CaSiN2 (P212121) by DFT (r2SCAN) -> mean atomic volume 11.9 Å3/atom [lab value: CaSiN2 (Pbca): volume = 12.11 Å³/atom (150 K, diffraction)]
LiMnInS3 (R3m) by DFT (r2SCAN) -> net magnetization after relaxing the spin orientations 0.00 T, net magnetization per magnetic atom after relaxation of the spin directions 0.00 Bohr magnetons
lead cadmium selenide PbCdSe2 (R-3m) by hybrid DFT (HSE06) -> theoretical minimum direct energy gap 1.30 eV
nickel iron telluride NiFeTe2 (P-3m1) by DFT (r2SCAN) -> calculated density 7.61 g cm⁻³, atomization energy per atom 3.47 eV/atom, DOS at E_F 0.801 per eV per atom
K3SbS4 (I-43m) by HSEsol -> theoretical minimum direct energy gap 3.54 eV, calculated density 2.69 g cm⁻³, ΔE vs. competing phases 7 meV/atom
Mn2FeIr4Ga (I4/mmm) by DFT (r2SCAN) -> calculated density 15.09 g cm⁻³, ΔE vs. competing phases 47 meV/atom, atomization energy per atom 5.68 eV/atom, DOS at E_F 0.45 per eV per atom
AgFeOBr2 (P21/m) by r2SCAN+U+rVV10 -> maximum local magnetic moment 3.87 Bohr magnetons, saturation magnetization 0.00 T, energy by which FM order is favored over the best competing order -105 meV per magnetic atom
Li2Ti3O6 (C2) by DFT (r2SCAN) -> ΔH_f -2.99 eV/atom